{"compound": "Sr3PtZn2", "space_group": "Pnma, #62", "method": "DFT (r2SCAN)", "modulus of rigidity (G) [GPa]": 14, "modulus of elasticity [GPa]": 37}
{"compound": "ZrP2O7", "space_group": "Pa-3", "method": "DFT (r2SCAN)", "theoretical energy gap [eV]": 5.31}
{"compound": "Nb6NiRh", "space_group": "Pm-3, #200", "method": "DFT (r2SCAN)", "total magnetic moment per atom [μB/atom]": 0.00}
{"compound": "Ba17HgCr12S36", "space_group": "P1, #1", "system": "(01-1) surface", "method": "DFT (r2SCAN)", "remark": "may be polar", "E_surf [J m⁻²]": 0.64}
{"compound": "V3Mn2Ru", "space_group": "P4/mmm, #123", "system": "(103) surface", "method": "DFT (r2SCAN)", "remark": "on (103), with the saddle 0.23 eV below the gas", "H2O dissociation barrier starting from the gas-phase molecule at the r2SCAN level [eV]": 0.00}
{"compound": "Sr5Zn6As8", "space_group": "C2/m, #12", "method": "DFT (r2SCAN)", "bulk modulus B [GPa]": 56}
{"compound": "Nb2Te2S", "space_group": "P21/m, #11", "method": "r²SCAN+rVV10", "bulk modulus B [GPa]": 71}
{"compound": "SrCa7Zr12O32", "space_group": "Cm, #8", "method": "hybrid DFT (HSE06)", "theoretical energy gap [eV]": 5.41}
{"compound": "stannite Cu2HgSnSe4", "space_group": "I-42m", "system": "(102) surface", "method": "DFT (r2SCAN)", "remark": "on (102), O next to Sn, H to Se", "r2SCAN activation energy for dissociation of adsorbed H2O [eV]": 0.77, "H2O dissociation TS energy (r2SCAN) [eV]": -0.016, "EFS(H2O dissociation, adjacent fragments, r²SCAN) [eV]": -0.15}
{"compound": "LaPt3As", "space_group": "P4/nmm, #129", "system": "(211) surface", "method": "r²SCAN+rVV10", "remark": "perhaps lowered by a distortion", "E_surf [J m⁻²]": 1.47}
{"compound": "ScFeCo2", "space_group": "R-3m, #166", "system": "(10-17) surface", "method": "DFT (r2SCAN)", "E_surf [J m⁻²]": 2.32}
{"compound": "BaGa2Se4", "space_group": "Fddd", "lab value": "BaGa2Se4 (SrAl2Se4 type, Cccm): density = 4.78 g/cm³ (directly measured density)", "method": "r²SCAN+rVV10", "density ρ [g/cm3]": 4.91, "energy above the lowest-energy combination of other phases [meV/atom]": -26, "cohesive energy per atom [eV atom⁻¹]": 4.00}
{"compound": "Ba8Nb15SbO48", "space_group": "Cm", "method": "r²SCANh", "theoretical energy gap [eV]": 3.57}
{"compound": "NaCrSi2O6 pyroxene", "lab value": "ordered moment = 2.3 μB (for Cr)", "method": "hybrid DFT (HSE06)", "remark": "the magnetic order is undecided", "largest site-resolved magnetic moment [Bohr magnetons]": 2.43, "saturation magnetization [T]": 0.33, "magnetic energy difference ΔE = E_other − EFM (lowest-energy other order) [meV per magnetic atom]": 0.0}
{"compound": "BaGdO2", "space_group": "R-3m, #166", "system": "interstitial argon (Ar_{i})", "method": "DFT (r2SCAN)", "remark": "with one O atom pushed out of its site", "V(host + one Ar atom) − V(host) [Å^3]": 38.5}
{"compound": "Zr3AlN", "space_group": "Pm-3m, #221", "method": "r²SCAN+rVV10", "bulk modulus B [GPa]": 154}